Computed values

HSE12s gives In3CuAl3Ge2 (No. 189) a D(E) averaged from about 0.4 eV below to about 0.4 eV above EF of 0.344 states/eV per atom.
r2SCAN gives the Fe5PtPd3Ni(110) surface (No. 99) (thickness t = 3.7 Å) a D(E) averaged from about 0.2 eV below to about 0.2 eV above EF of 0.745 states/eV per atom, a near-EF spin polarization of -63.46 % and a highest spin moment of any atom of 3.418 Bohr magnetons.
HSE12s predicts that the YNiAu(001) surface (No. 14) (thickness t = 13.7 Å) (remark: doubtful: it includes the strain energy of another functional's geometry) has a γ_surf of 1.38 J m-2.
r2SCAN predicts that the (100) surface of Pb2FeTaO6 (I4/m) (11.2 Å film) (remark: not the ground state) has a total magnetic moment per atom of 0.50 μB/atom.
PBEsol predicts that the (110) surface of K3NbO2S2 (Fmm2) (10.3 Å film) has a CBM depth below vacuum of 2.76 eV.
HSE06 predicts that the NiPtBi2(10-10) surface (No. 164) (thickness t = 11.1 Å) has a calculated band gap Eg of 0.00 eV.
In experiments on CeOCl (P4/nmm), the volume is 19.08 Å³/atom (diffraction). MS0 predicts that PbFCl-type CeOCl has an atomic volume of 19.1 Å3/atom.
r2SCAN gives Ba-site K (K_Ba) (4-fold site) in Ba5Ga2Sb (No. 69) (on 1 of 20 sublattice sites) a D(E) averaged from about 0.4 eV below to about 0.4 eV above EF of 0.871 states/eV per atom.